Task: estimate the DFT (r2SCAN) result for BaZnIn (Pnma).
Answer: net spin moment 0.00 Bohr magnetons per atom

Q: What does r²SCAN+rVV10 give for the (103) surface plane of SnGe3 (P-4m2)?
A: The surface energy per unit area is 0.99 J/m².

As measured, Sr3Al2O6 (Pa-3) has a band gap of 6.3 eV.
Task: estimate the an optimally tuned hybrid with spin-orbit coupling result for tristrontium aluminate (R32).
Answer: calculated band gap 6.77 eV

Task: estimate the DFT (r2SCAN) result for LaAu3Sn2 (P6/mmm).
Answer: bulk modulus B 88 GPa

Q: What does r²SCAN+U give for Ba2CoO4 (Pnma)?
A: The D_calc is 5.61 g/cm^3 and the signed distance to the hull of all other phases (positive above) is -18 meV per atom.

Task: estimate the r²SCAN, against HSE06's band edges result for Hf on Ta's site in Li5TaO5 (C2/m).
Answer: depth ΔE of the deepest defect level from the closer of Ec and Ev 1.41 eV, acceptor CTL w.r.t. VBM 1.41 eV, classical barrier for nonradiative carrier capture 1.22 eV and peak position of the acceptor luminescence band 2.59 eV

In experiments on Li2CdGeS4 (Pmn21), the band gap is 3.15 eV.
Task: estimate the hybrid DFT (HSE06) result for Li2CdGeS4 (Pmn2_1).
Answer: calculated minimum vertical gap between the valence and conduction bands 3.51 eV

Task: estimate the DFT (r2SCAN) result for Ag6ZnSn (Amm2).
Answer: D_calc 9.76 g/cm^3, signed distance to the hull of all other phases (positive above) 41 meV per atom, cohesive energy of the solid 2.72 eV per atom and density of states at the Fermi energy 0.27 per eV per atom